Simulation summary

| Formula | Symmetry | Case | Method | Remark | Result | experiment |
|---|---|---|---|---|---|---|
| hexagonal Cu₂Mo₅Ru | P-6m2, #187 | - | LDA | - | density of electronic states g(E) within roughly 0.2 eV on either side of the Fermi level 1.107 states/eV per atom | - |
| orthorhombic SnIrCuSe₄ | Imma, #74 | - | MACE-MPA-0 (machine-learned potential) | - | average volume per atom 22 Å³ per atom | - |
| monoclinic NiPdFe | C2/m, #12 | - | AM05 | doubtful: it includes the strain energy of another functional's geometry | enthalpy of formation 0.0 eV per atom | - |
| trigonal Ga₃As₂Sb | P31m, #157 | - | SOGGA11 | doubtful: it includes the strain energy of another functional's geometry | enthalpy of formation -0.1 eV per atom | - |
| monoclinic Cu₄ScGd | P2₁/m, #11 | - | r²SCAN | doubtful: it includes the strain energy of another functional's geometry | ΔE relative to the Pmna configuration -0.742 meV/atom | - |
| chalcopyrite SnCdAs₂ | I-42d, #122 | +1.5% biaxial strain in the (110) plane | r²SCAN | - | strain-induced change in total energy 3.845 meV/atom; average in-plane stress (tensile positive) 1.510 GPa | - |
| rhombohedral BeNaKGeCl₆ | R3, #146 | -1% biaxial strain in the (0001) plane | HSE06 | - | calculated direct band gap 5.428 eV; strain-induced change in total energy 0.369 meV/atom; average in-plane stress (tensile positive) -0.175 GPa | - |
| orthorhombic CO₂ | Pnma, #62 | at 2 GPa | HSE06+D3 | - | calculated direct band gap 8.623 eV | - |
| tetragonal BiCu₃O₄ | I-42m, #121 | - | PBEsol | - | total magnetic moment per atom 0.1 μB per atom | - |
| trigonal Mg₂SSe | P3m1, #156 | - | SevenNet-l3i5 (machine-learned potential) | - | average volume per atom 25 Å³ per atom | - |
| rhombohedral VSrF₆ | R-3m, #166 | spins ferromagnetic | r²SCAN | - | maximum local spin moment 0.964 Bohr magnetons | - |
| Ga3Al2AsNP3 | C2221 | - | r²SCAN | - | average volume per atom 18 Å³ per atom | - |
| rhombohedral Au₈SF₆ | R-3, #148 | - | PBEsol | - | enthalpy of formation -0.4 eV per atom | - |
| cubic V | Pm-3n, #223 | - | SevenNet-l3i5 (machine-learned potential) | - | average volume per atom 14 Å³ per atom | V (Im-3m): volume = 13.89 Å³/atom (diffraction) |
| tetragonal InPu₂Ge | P4/mmm, #123 | - | PBEsol | not the ground state | density of electronic states g(E) within roughly 0.4 eV on either side of the Fermi level 2.349 states/eV per atom; single-crystal elastic constant C11 99.86 GPa; single-crystal elastic constant C12 35.99 GPa; single-crystal elastic constant C13 64.79 GPa; single-crystal elastic constant C33 125.7 GPa; single-crystal elastic constant C44 66.68 GPa | - |
| tetragonal U₂PN₂ | I4/mmm, #139 | - | MACE-MPA-0 (machine-learned potential) | - | single-crystal elastic constant C44 4.81 GPa; Hill-averaged Poisson ratio 0.390 | - |